Crystal; Space group; System; Theory; Formation energy from the elements [eV atom⁻¹]; observed
LaCrO4; P6222; -; r2SCAN+U; -2.73; -
Er7Ru2Po2; Imm2; -; r2SCAN; -0.69; -
monoclinic PtBrCl; #14; -; HSE06+D3; -0.40; -
SrLaBiCl2; P3m1; -; r2SCAN; -2.12; -
tetragonal rutile SnO₂; -; -; HSE06; -1.69; formation enthalpy -577.6 kJ/mol (298 K)
monoclinic Ca₂ThBr₆; #11; -; r2SCAN+rVV10; -2.04; -
orthorhombic LaSiSb; #63; -; r2SCAN+rVV10; -0.84; -
FeF4; C2/c; -; r2SCAN+U; -2.07; -
orthorhombic KTcOF₃; #63; -; r2SCAN; -2.46; -
YRhTe; Pnma; no spin; PBE; -1.00; -
cubic FeF₃; #204; -; PBE+U; -2.65; FeF3 (R-3c): formation enthalpy -1042 kJ/mol (298 K)
hexagonal K₂CrF₆; -; -; r2SCAN+rVV10; -3.06; -
rhombohedral CoBO₃; #167; -; r2SCAN; -1.89; -
tetragonal Li₂CrSe₂; #122; -; r2SCAN+rVV10; -0.97; -
orthorhombic KNb₂O₄; #25; -; r2SCAN; -2.59; -
cubic Cs₃AsCl₆; #225; -; r2SCAN+rVV10; -1.74; -
hexagonal SmAgPb; #186; -; PBE; -0.45; -
monoclinic KLa₂TaO₆; #14; -; PBE; -3.02; -
tetragonal Pt₂AcO₄; #88; -; PBEsol; -1.63; -
LiHo(CN2)2; Pnma; -; r2SCAN+rVV10; -0.89; -
orthorhombic RbTaReO₆; #74; -; r2SCAN+rVV10; -2.40; -
orthorhombic PbBeF₄; #63; -; HSE06+D3; -2.90; -
BaCuSeF; P4/nmm; -; r2SCANh; -2.32; -
Cu3AsS4; Pmn21; -; HSEsol; -0.33; formation enthalpy -172.2 kJ/mol (powder, 298 K, EMF)
HfCoH6; C2/m; -; r2SCAN; -0.14; -
LiCoGaH5; P4/nmm; -; PBE; -0.10; -
tetragonal K₄Li₂Y₃H₁₁; #107; -; PBE; -0.43; -
scheelite-type NaYbW₂O₈; #82; -; r2SCAN; -2.63; -
cubic Rh₃H₈; #221; -; r2SCAN; -0.02; -
orthorhombic LaCoNi₄; #65; -; r2SCAN; -0.17; LaCoNi4 (CaCu5 type, P6/mmm): formation enthalpy -147.3 kJ/mol (298 K)
hexagonal Fe₃Ge₂As; #191; -; r2SCAN; -0.01; -
AgPa(BO3)2; R-3; -; r2SCAN; -2.62; -